trigonal AlAgS2 (P3m1, No. 156), +1% (10-10) biaxial strain, out-of-plane dimension fixed / HSE06 hybrid DFT / lowest zone-center optical phonon frequency (negative if imaginary) 22.38 cm-1
CN (Pnnm), +1% biaxial strain in the (010) plane, other dimensions held / HSE06+BSE / real part of the complex refractive index at 589 nm with excitonic effects 2.301 [experimental value: CN (Pbca): refractive index 1.462 (film, at 670 nm, 100 K, two-laser interferometry)]
triclinic Zr2VSe3S3 (P1, No. 1) / r2SCAN+D3(BJ) / formation energy -1.42 eV/atom
rhombohedral CrF3 (R-3c, No. 167) / r2SCAN meta-GGA / formation energy -3.10 eV/atom [experimental value: formation enthalpy -1110 kJ/mol, or -2.876 eV/atom (298 K)]